Task: estimate the HISS result for AlW4 (I4/m).
Answer: atomic volume 15.4 Å³/atom

Task: estimate the PET-OMAD-S (machine-learned potential) result for Mg2Sn2S3Se (R-3m).
Answer: atomic volume 21.1 Å³/atom

Task: estimate the r2SCAN meta-GGA result for famatinite (Cu3S4Sb) (uniaxial strain ε = -0.5% along [001]).
Answer: atomic volume 19.3 Å³/atom
In experiments on unstrained Cu3S4Sb (I-42m), the volume is 19.55 Å³/atom (diffraction).

Q: What does r2SCAN meta-GGA give for O10Sr4Zr3 (I4/mmm, no. 139) (uniaxial strain ε = -1% along [110])?
A: The atomic volume is 14.7 Å³/atom.

Task: estimate the rev-vdW-DF2 result for 3R-TaS2 (R3m) (+0.5% uniaxial strain along [1-100]).
Answer: atomic volume 19.4 Å³/atom
In the lab, unstrained TaS2 (Fmm2) shows a volume of 35.06 Å³/atom (diffraction).

Task: estimate the SevenNet-l3i5 (machine-learned potential) result for Fe2MnPd (Fm-3m, no. 225) (at 10 GPa).
Answer: atomic volume 12.0 Å³/atom

Q: What does MACE-MPA-0 (machine-learned potential) give for AsIn5P4 (R-3m, no. 166)?
A: The atomic volume is 21.6 Å³/atom.

Q: What does Vashishta (force field) give for 21H-silicon carbide (ε_biax = -2% in the (0001) plane)?
A: The atomic volume is 10.0 Å³/atom.
As measured, unstrained SiC (R3m) has a volume of 10.33 Å³/atom (diffraction).

Q: What does r2SCAN meta-GGA give for S6Si5 (C2/m, no. 12) (uniaxial strain ε = -0.8% along [100])?
A: The atomic volume is 17.9 Å³/atom.

Q: What does r2SCAN meta-GGA give for Si4TaTi (P2/c, no. 13) (ε_biax = +1.5% in the (100) plane)?
A: The atomic volume is 14.5 Å³/atom.

Task: estimate the r²SCAN+SOC result for InAl2N2Sb (Cm).
Answer: atomic volume 18.2 Å³/atom

Task: estimate the DFT (PBEsol) result for Cd2Pb4SSe4Te (C2, no. 5) (ε_biax = -0.8% in the (100) plane).
Answer: atomic volume 26.6 Å³/atom

Task: estimate the rev-vdW-DF2 result for AlSeCl (Pmmn) (at 2 GPa).
Answer: atomic volume 20.5 Å³/atom

Task: estimate the PET-OMAD-S (machine-learned potential) result for titanium (R-3m, no. 166) (uniaxial strain ε = -0.8% along [1-100]).
Answer: atomic volume 16.7 Å³/atom
Experimentally, unstrained Ti (P63/mmc) has a volume of 17.66 Å³/atom (diffraction).

Task: estimate the DFT (PBEsol) result for Cd3SeSnTe3 (R3m, no. 160).
Answer: atomic volume 35.0 Å³/atom

Task: estimate the DFT (PBEsol) result for CrB-type LaGa (Cmcm).
Answer: atomic volume 26.5 Å³/atom